Calculated properties

Ni5Cu2Au2 (Immm) (-1% biaxial strain in the (001) plane) was studied in PET-OMat-S (machine-learned potential), where its volume equals 12.5 Å³ per atom. XeC2O4F2 (C2/m) (biaxial ε∥ = -4.5%, (100) plane) was studied in rMS-RPBEl, where its computed band gap equals 3.49 eV. Hf4ZrSSe9 (P3m1) was studied in rVV10, where its hole mass (harmonic mean over directions) equals 0.314 m_e. NiZn2Cu4 (R3m) was studied in GGA-PBEsol, where its volume equals 11.8 Å³ per atom. Within GGA-PBEsol, LuFeNO (P4/mmm) (spin spiral with a rotation angle of 90°) is found to have a computed band gap of 0.00 eV. Co3Pd4Ni (Pmm2) (+1% [010] uniaxial strain, lateral dimensions fixed) was studied in PET-OMat-S (machine-learned potential), where its energy relative to the unstrained cell equals 1.148 meV/atom and its uniaxial stress, positive in tension equals 2.739 GPa. Within HSE, L10 FePt (P4/mmm) is found to have a net moment of 1.81 μB per atom. Experiment gives FePt (P4/mmm) a net moment of 1.7 μB/atom. Within MACE-MPA-0 (machine-learned potential), Ti2Cd (P6_3/mmc) is found to have a volume of 18.4 Å³ per atom. In experiments on Ti2Cd (I4/mmm), the volume is 18.36 Å³/atom (diffraction). Mn3CoSn4 (P4/mmm) was studied in rev-vdW-DF2+SOC, where its net moment equals 1.20 μB per atom. CoRuNi2 (Pmm2) (Pmm2 atomic arrangement) was studied in PET-OMat-S (machine-learned potential), where its energy of formation equals 0.10 eV per atom. Ti2Mn2Pd2AlGe (P-4m2) was studied in r²SCAN, where its bulk modulus equals 188 GPa. Within LDA, Mn2CoNi (Cmmm) is found to have a net moment of 0.30 μB per atom. Within WC, Ag2ZnGa2S5 (Cm) (biaxial ε∥ = -1.5%, (001) plane) is found to have a hole mass (harmonic mean over directions) of 0.752 m_e. TiCr5Ga2 (P-4m2) was studied in PET-OMat-S (machine-learned potential), where its volume equals 12.7 Å³ per atom. Within r²SCAN+D3(BJ), C16H22O8 (P-1) is found to have a volume of 9.0 Å³ per atom. Measurements on C16H22O8 (P-1) find a volume of 9.77 Å³/atom (293 K, diffraction). Within HLE17, MgGaF5 (C2/c) is found to have a computed smallest direct gap of 6.633 eV.